Simulation summary

Task: estimate the r²SCAN+rVV10 result for the manganese gold antimonide MnAuSb (space group P4/nmm) (constrained to the LiAuSb lattice).
Answer: electronic density of states at the Fermi level N(EF) 0.698 states/eV per atom, spin polarisation in the vicinity of the Fermi level -50.33 % and largest atomic spin magnetic moment 4.111 μ_B
As measured, unstrained MnAuSb (F-43m) has an ordered moment of 4.2 μB (for Mn).

Task: estimate the PBE+U result for Ca7MnRh2O12 (space group R32).
Answer: largest atomic spin magnetic moment 4.410 μ_B

Task: estimate the DFT (PBEsol) result for Pb3Si5C4Ge4 (space group Pm).
Answer: formation enthalpy 0.45 eV/atom

Task: estimate the DFT (PBE) result for B2CSe (space group P3m1).
Answer: hole conductivity effective mass (directional harmonic mean) 0.358 m0

Task: estimate the DFT (PBEsol) result for the nickel gold cadmium germanide Ni2Au2CdGe (space group P-6m2) (remark: doubtful: it includes the strain energy of another functional's geometry).
Answer: formation enthalpy 0.00 eV/atom

Q: What does DFT (PBEsol) give for D022 Pt3V (uniaxial strain ∥ [110]: -3%, transverse dimensions constant)?
A: The net magnetic moment μ is 0.12 μB/atom.
Experimentally, unstrained Pt3V (I4/mmm) has a saturation moment per atom of 0.025 μB (4.2 K, high-field magnetization to 150 kOe).

Q: What does r2SCAN meta-GGA give for TlGeI3 (space group R3m)?
A: The average electron effective mass is 0.33 m0.

Q: What does r2SCAN meta-GGA give for the lead silicide Pb3Si5 (space group Pmm2) ((001) in-plane biaxial strain of +2%, no out-of-plane cell relaxation)?
A: The mean NN distance is 2.537 Å, the minimum first-shell coordination distance d_min of Si is 2.434 Å and the longest center-to-vertex distance in the Si coordination polyhedron is 2.701 Å.

Task: estimate the PET-MAD-S 1.6+D3(BJ) (machine-learned potential) result for half-Heusler PtHfGe.
Answer: aggregate compressional wave velocity VP 4.259 km/s, transverse sound velocity vt of the polycrystalline aggregate 2.066 km/s and Debye temperature from elastic constants 259.6 K

Q: What does DFT (PBEsol) give for dhcp Pd?
A: The cell volume per atom is 14.6 A^3/atom.
Experiment gives Pd (Fm-3m) a volume of 14.75 Å³/atom (diffraction).

Task: estimate the WC result for ordered W0.5Mo0.5Te2 (space group P-6m2) ((0001) in-plane biaxial strain of +3%).
Answer: hole conductivity effective mass (directional harmonic mean) 1.075 m0

Q: What does PET-OMat-S (machine-learned potential) give for La3Al intermetallic (space group Pm-3m)?
A: The polycrystalline shear modulus in the Voigt-Reuss-Hill approximation is 18.25 GPa, the modulus of elasticity (Hill average) is 46.74 GPa, the C11 is 50.59 GPa, the C12 is 28.01 GPa, the C44 is 25.17 GPa and the ν (Hill average) is 0.281.

Q: What does SevenNet-l3i5 (machine-learned potential) give for CoCu2Al2 intermetallic (space group R3m)?
A: The C44 is 54.80 GPa, the ν (Hill average) is 0.356, the aggregate compressional wave velocity VP is 6.245 km/s, the transverse sound velocity vt of the polycrystalline aggregate is 2.950 km/s and the Debye temperature from elastic constants is 421.7 K.

Q: What does LDA (VWN) give for WHfCN (space group R3m) (under 15 GPa pressure)?
A: The average DOS within approximately ±0.2 eV of the Fermi level is 0.301 states/eV per atom and the mean magnitude of the group velocity on the Fermi surface is 6.644 10⁵ m/s.

Q: What does r2SCAN meta-GGA give for Cd2ZnF2Br4 (space group Pmmm)?
A: The total energy with respect to the I4/mmm-ordered phase is -10.96 meV/atom.

Task: estimate the HSE06@PBE result for cubic perovskite MgCsF3.
Answer: computed minimum vertical band gap 8.797 eV

Task: estimate the PBE0@PBE result for Al5GaP3As3 (space group P3m1) ((0001) in-plane biaxial strain of +1%).
Answer: computed minimum vertical band gap 2.890 eV

Task: estimate the DFT (PBEsol) result for hexagonal diamond Sn ((11-20) in-plane biaxial strain of -3%, no out-of-plane cell relaxation).
Answer: average DOS within approximately ±0.2 eV of the Fermi level 0.049 states/eV per atom, strain-induced change in total energy 21.46 meV/atom and average in-plane stress (σxx + σyy)/2 (tensile > 0) -3.494 GPa

Task: estimate the MACE-MPA-0 (machine-learned potential) result for the sodium lanthanum hafnium oxide NaLaHf2O6 (space group Amm2) (under 2 GPa pressure).
Answer: cell volume per atom 13.8 A^3/atom

Task: estimate the CHGNet 0.3.0 (machine-learned potential) result for CaAu5 intermetallic (space group F-43m) ((111) in-plane biaxial strain of -3%).
Answer: strain-induced change in total energy 11.65 meV/atom and average in-plane stress (σxx + σyy)/2 (tensile > 0) -3.510 GPa

Task: estimate the HSE06@PBE result for ordered Mg0.5Cd0.5S (space group R-3m) (under 4 GPa pressure).
Answer: computed minimum vertical band gap 2.643 eV

Task: estimate the DFT (PBEsol) result for cubic MnRb2F6.
Answer: cell volume per atom 16.8 A^3/atom
When it is measured, the volume is 16.64 Å³/atom (diffraction).

Task: estimate the vdW-DF2 result for PdCd3 intermetallic (space group Pm-3m) (uniaxial strain ∥ [001]: +3%, transverse dimensions constant) (remark: without LO-TO splitting).
Answer: highest-frequency Γ mode without LO–TO splitting 132 1/cm

Task: estimate the MACE-MPA-0 (machine-learned potential) result for the barium calcium ruthenium oxide BaCaRuO4 (space group I4mm).
Answer: formation enthalpy -2.13 eV/atom

Task: estimate the r2SCAN meta-GGA result for the copper gallium silicide CuGaSi (space group P4/nmm) ((001) in-plane biaxial strain of -4.5%).
Answer: average DOS within approximately ±0.2 eV of the Fermi level 0.253 states/eV per atom

Task: estimate the DFT-LDA result for the molybdenum rhenium sulfide Mo3ReS8 (space group P-6m2) (+1% [11-20] uniaxial strain).
Answer: average DOS within approximately ±0.4 eV of the Fermi level 0.259 states/eV per atom

Task: estimate the DFT (PBEsol) result for GeBiGaTe4 (space group I-4m2) (constrained to the GeBiSbTe4 lattice).
Answer: average DOS within approximately ±0.2 eV of the Fermi level 0.660 states/eV per atom

Q: What does DFT (PBEsol) give for BaScGeH (space group P3m1) (on the lattice of BaAlGeH)?
A: The mean NN distance is 2.262 Å and the average Sc-site bond length (first coordination sphere) is 1.986 Å.

Q: What does DFT (PBEsol) give for ordered Mg0.75Zn0.25O (space group Pm-3m)?
A: The B0 is 168 GPa.

Task: estimate the PBE+SOC result for LaPb3 intermetallic (space group Pm-3m) (constrained to the LaSn3 lattice) (remark: doubtful).
Answer: average DOS within approximately ±0.2 eV of the Fermi level 0.641 states/eV per atom and mean magnitude of the group velocity on the Fermi surface 4.532 10⁵ m/s

Task: estimate the HSE06@PBE result for a sheet of CsF.
Answer: conduction band minimum below the vacuum level 0.66 eV

Task: estimate the r2SCAN meta-GGA result for L12 TiZn3 (space group Pm-3m).
Answer: average DOS within approximately ±0.2 eV of the Fermi level 0.749 states/eV per atom and mean magnitude of the group velocity on the Fermi surface 3.745 10⁵ m/s